DFT results

Task: estimate the r2SCAN result for C18Cl12 [C2/c, #15].
Answer: computed lowest direct bandgap 2.121 eV

Task: estimate the r²SCANh+SOC result for ZnS [P3m1, #156].
Answer: computed lowest direct bandgap 3.391 eV
When ZnS (zincblende, F-43m) is measured, the band gap is 3.68 eV (300 K).

Task: estimate the HSE06@PBE result for Sr2NCl [R-3m, #166] (with the lattice vectors of Ca2NCl).
Answer: computed lowest direct bandgap 2.578 eV

Task: estimate the HSE06 result for Cs2S5 [C2/m].
Answer: computed lowest direct bandgap 2.355 eV

Task: estimate the r2SCAN result for Mg2STe [I-42d, #122].
Answer: computed lowest direct bandgap 3.118 eV

Task: estimate the r²SCAN+rVV10 result for SrPbZr3O8 [Cm].
Answer: computed lowest direct bandgap 3.941 eV

Task: estimate the r²SCANh result for rock-salt CdS (under an applied pressure of 5 GPa).
Answer: computed lowest direct bandgap 3.364 eV
When CdS (P63mc) at ambient pressure is measured, the band gap is 2.4 eV (295 K).

Task: estimate the HSE06 result for Sn2S2SeTe [Cm].
Answer: computed lowest direct bandgap 0.639 eV

Q: What does DSH give for C10H8N2S2 [P2_1/c, #14] (under an applied pressure of 6 GPa)?
A: The computed lowest direct bandgap is 4.086 eV.

Q: What does GAM give for Ga5NPAs3 [Cm] (remark: doubtful: the gap is so narrow that the bands may be crossed or inverted)?
A: The computed lowest direct bandgap is 0.127 eV.

Task: estimate the DD-PBE0 result for Ca3MgW4O16 [C2, #5].
Answer: computed lowest direct bandgap 5.566 eV

Q: What does PBEsol give for Bi2SbS2 [C2/m] (+4.5% biaxial strain in the (001) plane)?
A: The computed lowest direct bandgap is 0.392 eV.

Task: estimate the LDA result for Tl3AsS3 [R3m] (-0.8% biaxial strain in the (0001) plane).
Answer: computed lowest direct bandgap 0.430 eV

Q: What does HSE06+D3(BJ) give for alpha-SnO (shear strain of +1.2% between the [001] and [110] directions)?
A: The computed lowest direct bandgap is 2.602 eV.
Experimentally, unstrained SnO (P4/nmm) has a smallest direct gap of 2.27 eV.

Task: estimate the HSE06 result for Pb2CdBr6 [P-31m, #162] (ε_[11-20] = -0.5%, uniaxial).
Answer: computed lowest direct bandgap 3.625 eV

Task: estimate the revPBE0 result for SrNbNO2 [P4/mmm, #123].
Answer: computed lowest direct bandgap 1.774 eV and relative energy vs. the Ima2 polymorph 91.22 meV atom⁻¹
Experiment gives SrNbNO2 (perovskite, I4/mcm) a band gap of 1.8 eV (powder, UV-vis diffuse reflectance spectroscopy).

Task: estimate the evGW@r²SCAN result for In6P4SbAs [C222, #21].
Answer: computed lowest direct bandgap 0.704 eV

Task: estimate the PBEsol result for hexagonal diamond Si [P63/mmc].
Answer: computed lowest direct bandgap 0.967 eV
In the lab, Si (diamond, Fd-3m) shows a smallest direct gap of 3.4 eV (approximate).

Q: What does HSE06+D3(BJ) give for Ti2Sn3S4Se6 [P3m1, #156]?
A: The computed lowest direct bandgap is 0.502 eV.

Task: estimate the r²SCANh result for Cd6S5Te [R3, #146].
Answer: computed lowest direct bandgap 1.936 eV

Q: What does PBEsol give for Fr4Mg2Se3O [Cm, #8]?
A: The computed lowest direct bandgap is 1.842 eV.

Q: What does evGW0@PBEsol give for TlPbI3 [Pnma, #62]?
A: The computed lowest direct bandgap is 3.328 eV.
As measured, TlPbI3 (Cmcm) has a band gap of 2.3 eV.

Q: What does LAK give for VPO5 [P4/nmm, #129] (relaxed from P4/nmm)?
A: The computed lowest direct bandgap is 1.902 eV.

Task: estimate the PBEsol result for Ca2Al3GaB4O14 [R3, #146].
Answer: computed lowest direct bandgap 4.606 eV